formula, space group, system, expt., theory, result
ThIr2Si2, #129, -, -, r2SCAN meta-GGA, shear modulus of elasticity 92 GPa; Young's modulus E 240 GPa
Rb2NaMnF6, #139, -, -, r2SCAN meta-GGA, K0 47 GPa
CaAl2(PO4)2F2, #5, -, -, r2SCAN+U, mean atomic volume 11.0 Å3/atom
Co2Al5, P63/mmc, -, formation enthalpy -290 kJ/mol (experimental value quoted from de Boer et al.), r2SCAN meta-GGA, heat of formation -0.41 eV per atom
ZnBe2Te3, #9, (010) face, -, r2SCAN+rVV10, specific surface energy 0.52 J/m²
Mg4PdCu, #97, -, -, r2SCAN meta-GGA, "vF (rms) 9.30 10⁵ m/s; plasma frequency ωp along a 6.96 eV; ħω_p,b 6.96 eV; ωp,c 6.18 eV"
calcite-type ScBO3, -, -, -, r2SCAN meta-GGA, optical permittivity ε_opt 3.63; minimum optical phonon frequency at q = 0 188 cm-1; highest Γ-point phonon frequency including LO–TO splitting 1383 cm-1; average frequency of the IR-active modes 274 cm-1
Sc6SbSe4, #63, (130) face, -, r2SCAN meta-GGA, workfunction 3.17 eV